First-principles data

| Formula | Space group | System | Theory | Remark | Calculated E$_{gap}$ [eV] | experimental value |
|---|---|---|---|---|---|---|
| HfPtS4 | P2/m | sheet, 1 layer | HSE06 | doubtful: the cell's symmetry or starting geometry may have kept it from a lower structure | 1.59 | - |
| AlBN$_2$ | P-4m2, No. 115 | - | GW (G0W0@PBE) | - | 4.58 | - |
| Pt2AgCu4Al3 | Cm | - | PBEsol | - | 0.00 | - |
| WSeTe | P-3m1, No. 164 | - | LDA | - | 0.61 | - |
| BiY$_3$O$_4$S$_2$ | Amm2, No. 38 | - | PBEsol | - | 2.26 | - |
| Ga$_2$In$_2$PSb$_3$ | Amm2, No. 38 | - | PBEsol | - | 0.00 | - |
| TiHf$_3$Si$_2$C$_6$ | P31m, No. 157 | - | r2SCAN | - | 0.80 | - |
| AlIn$_2$Cu$_3$O$_6$ | C2/m, No. 12 | - | PBE | - | 0.68 | - |
| (110)-oriented chalcopyrite CaGeN$_2$ surface | - | 3.8 Å thick | HSE06@PBE | - | 2.69 | - |
| (001)-oriented rock-salt lutetium(III) nitride surface | - | 7.1 Å thick | LDA | - | 0.00 | bulk LuN (rock-salt, Fm-3m): band gap = 1.55 eV |
| B27 titanium monosilicide | - | - | LDA (VWN) | - | 0.00 | band gap = 0 eV (metallic, no gap) |
| NbTaP$_2$O$_{10}$ | P4mm, No. 99 | - | WC | - | 3.08 | - |
| GaNi$_6$Si | P4/mmm, No. 123 | - | revTPSS | - | 0.00 | - |
| Mg4SSe3 | P-6m2 | - | revTPSS | - | 2.53 | - |
| (010)-oriented Mo$_3$Ta$_2$ surface | Fmmm, No. 69 | 9.2 Å thick | LDA (VWN) | - | 0.00 | - |
| (11-20)-oriented FeNi surface | R-3m, No. 166 | 3.8 Å thick | PBE | - | 0.00 | - |
| (110)-oriented rock-salt scandium(III) nitride surface | Fm-3m, No. 225 | 6.4 Å thick | PBE | - | 0.98 | bulk ScN (rock salt, Fm-3m): band gap = 1.2 eV (ARPES) |
| cubic strontium tin oxide | Pm-3m, No. 221 | - | PBE+D3 | - | 0.66 | SrSnO3 (Pnma): band gap = 3.88 eV (powder, optical absorption edge) |
| InF$_3$ (indium trifluoride) | R-3c, No. 167 | - | r²SCAN+D4 | - | 5.10 | band gap = 8.2 eV |
| half-Heusler ScPdSb | F-43m | (110) surface, 4.4 Å film | BLYP | - | 0.47 | bulk ScPdSb (F-43m): band gap = 0.23 eV |
| (11-20)-oriented Sn$_2$K$_2$CTe surface | P3m1, No. 156 | 5.7 Å thick | PBEsol | - | 0.00 | - |
| (11-20)-oriented AlGaN$_2$ surface | P3m1, No. 156 | 6.2 Å thick | HSE06@PBE | - | 3.60 | - |
| GaAs (gallium monoarsenide) | - | thin (110)-oriented layer, thickness ≈ 10 Å, Sb substituted for the outermost As | PBE+D3 | - | 0.38 | - |
| HfZrSi4 | Pmma | (100) surface, 7.3 Å film | PBE | - | 0.00 | - |
| In2Al2PAs3 | Cm | (010) surface, 10.2 Å film | HSE06@PBE | - | 1.45 | - |
| (100)-oriented CuCsCl$_2$Br surface | Cmcm, No. 63 | 10.8 Å thick | PBE | - | 0.00 | - |
| SnSiO$_4$ | P2$_1$/c, No. 14 | - | GW (G0W0@PBEsol) | - | 4.10 | - |
| Sn$_3$SiGe$_2$O$_{12}$ | P2, No. 3 | - | HSE03 | - | 3.78 | - |
| (11-20)-oriented AlInCdO$_4$ surface | R3m, No. 160 | 5.0 Å thick | PBE+D3 | - | 0.85 | - |
| ZrSSe | P-3m1, No. 164 | two-dimensional crystal, layer number N = 1 | LDA | - | 0.50 | ZrSSe (P-3m1): band gap = 1.46 eV (single crystal, n-type, approximate) |
| Zn$_3$Hg$_3$Te$_4$Se$_2$ | Cm, No. 8 | - | PBE0 | - | 1.41 | - |
| (100)-oriented InSc$_4$N$_5$ surface | I4/m, No. 87 | 7.2 Å thick | PBE | - | 1.62 | - |